{"formula": "BaLu2O4", "sg": "Fd-3m", "xc": "GGA-PBEsol", "computed direct band gap [eV]": 3.157}
{"formula": "Al6Si5", "sg": "R-3c", "case": "biaxial ε∥ = -2.4%, (0001) plane", "xc": "r²SCAN", "computed direct band gap [eV]": 0.960}
{"formula": "MgBeZnSe3", "sg": "P3m1", "xc": "PBEsol+D3(BJ)", "computed direct band gap [eV]": 1.983}
{"formula": "MgCu2SiS4", "sg": "I-42m", "xc": "HSE", "computed direct band gap [eV]": 2.979, "lab value": "MgCu2SiS4 (Pmn21): band gap = 3.2 eV (powder, UV/Vis/NIR diffuse reflectance)"}
{"formula": "Al4NPAs2", "sg": "Pm", "xc": "r²SCAN", "computed direct band gap [eV]": 0.163}
{"formula": "Sc3In3Al2N8", "sg": "P2/m", "case": "-2% uniaxial strain along [010]", "xc": "CAM-B3LYP", "computed direct band gap [eV]": 6.371}
{"formula": "CsScCdBr6", "sg": "P312", "xc": "LDA", "computed direct band gap [eV]": 2.868}
{"formula": "Be3PbS3Se", "sg": "P3m1", "xc": "B3LYP", "computed direct band gap [eV]": 1.808}
{"formula": "In7N2P4As", "sg": "R3m", "case": "uniaxially strained by -2.25% along [11-20]", "xc": "HSE", "computed direct band gap [eV]": 0.257, "strain energy [meV atom⁻¹]": 2.938, "uniaxial stress (tension positive) [GPa]": -2.009}
{"formula": "Mg2SnSe4", "sg": "I-42m", "case": "at the lattice parameters of Mg2GeSe4", "xc": "HSE", "computed direct band gap [eV]": 2.733}
{"formula": "CdZn7S4Se4", "sg": "P3m1", "xc": "HSE", "computed direct band gap [eV]": 1.867}
{"formula": "TlSbF4", "sg": "C2", "case": "biaxial ε∥ = -1%, (001) plane", "xc": "HSE", "computed direct band gap [eV]": 5.484}
{"formula": "Li2NaTaS4", "sg": "P-42m", "case": "biaxial ε∥ = +1.5%, (001) plane", "xc": "PBEsol0", "computed direct band gap [eV]": 5.001}
{"formula": "Cu3Hg2In3Te8", "sg": "P-4", "xc": "HSE", "computed direct band gap [eV]": 0.732, "hole eff. mass (directional harmonic avg.) [m₀]": 0.145}
{"formula": "Sc3CuO6", "sg": "P-1", "case": "biaxial ε∥ = -1.5%, (010) plane", "xc": "DD-r2SCANH", "computed direct band gap [eV]": 2.520}
{"formula": "Rb3WO3F3", "sg": "R3", "case": "[1-100], [11-20] shear strain component = +1.5%", "xc": "HSE", "computed direct band gap [eV]": 6.164}